r²SCAN gives Cu2CdGeSe2S2 (space group Fmm2, orthorhombic) an E_form of -0.47 eV per atom.
GGA-PBEsol gives HfTiNi8 (space group P4/m) an E_form of -0.31 eV per atom.
GGA-PBEsol gives In8As3Sb5 (space group Cm) an E_form of -0.10 eV per atom.
MACE-MPA-0 (machine-learned potential) gives Sn2AsTe (space group R-3m, rhombohedral) an E_form of -0.17 eV per atom.
SevenNet-0 (machine-learned potential) gives ZrClBr2 (space group Cmcm) (remark: doubtful: it includes the strain energy of another functional's geometry) an E_form of -1.61 eV per atom.
optB88-vdW predicts that ordered K0.5Na1.5O (space group Imma, orthorhombic) has an E_form of -1.39 eV per atom.
DFT-LDA gives SrMgSn (space group Pnma, orthorhombic) (remark: doubtful: it includes the strain energy of another functional's geometry) an E_form of -0.63 eV per atom.
r²SCAN gives Cd3PbSSeTe2 (space group Fmmm) an E_form of -0.49 eV per atom.
BEEF-vdW gives Sn2SiGeS4Se4 (space group P1, triclinic) (remark: doubtful: it includes the strain energy of another functional's geometry) an E_form of -0.27 eV per atom.
r²SCAN gives TaW3N4 (space group P-6m2, hexagonal) an E_form of -0.44 eV per atom.
N12 predicts that a nanosheet of Sc2Bi2Sb2Te9 (space group Cm, monoclinic) (layer count 1) (remark: doubtful: it includes the strain energy of another functional's geometry) has an E_form of -0.47 eV per atom.
OFR2 gives HfNbZr2Ti4As4 (space group Amm2, orthorhombic) an E_form of -0.93 eV per atom.
In experiments on USb (Fm-3m), the formation enthalpy is -138.5 kJ/mol, or -0.7177 eV/atom (298.15 K, direct reaction calorimetry). HSE gives NaCl-type uranium antimonide (remark: doubtful: it includes the strain energy of another functional's geometry) an E_form of -0.91 eV per atom.
PET-OMAD-S (machine-learned potential) gives Cd2Zn2Se3Te (space group C2) an E_form of -0.55 eV per atom.
GGA-PBEsol predicts that LaYInGa (space group P4mm, tetragonal) has an E_form of -0.57 eV per atom.
r²SCAN gives Ta8Pt (space group Fmmm) an E_form of -0.16 eV per atom.
r²SCAN+rVV10 gives RhNiP (space group P4/nmm, tetragonal) an E_form of -0.72 eV per atom.
PET-OMAD-S (machine-learned potential) gives AgTeSe4 (space group P2/c) (remark: doubtful: it relaxed to a cell whose proportions differ from the given one's by over 8%) an E_form of 0.08 eV per atom.
r²SCAN gives Hf2Zr4GaSb2 (space group Amm2) an E_form of -0.72 eV per atom.
PET-MAD-S 1.6 (machine-learned potential) predicts that Ge3SSeTe (space group Cm, monoclinic) (remark: doubtful: it relaxed to a cell whose proportions differ from the given one's by over 8%) has an E_form of -0.12 eV per atom.
N12 predicts that YCu4Zn2 (space group I4/mmm, tetragonal) (remark: doubtful: it includes the strain energy of another functional's geometry) has an E_form of -0.21 eV per atom.
Experiment gives TaPd3 (I4/mmm) a formation enthalpy of -144.4 kJ/mol (direct synthesis calorimetry at 1473 K). PET-MAD-S 1.6 (machine-learned potential) gives TaPd3 (space group P2_1/m, monoclinic) an E_form of -0.48 eV per atom.
BEEF-vdW predicts that La5InSe4 (space group I4/m, tetragonal) (remark: doubtful: it includes the strain energy of another functional's geometry) has an E_form of -1.65 eV per atom.
HSE gives Mg2HgZnS4 (space group P3m1, trigonal) an E_form of -1.08 eV per atom.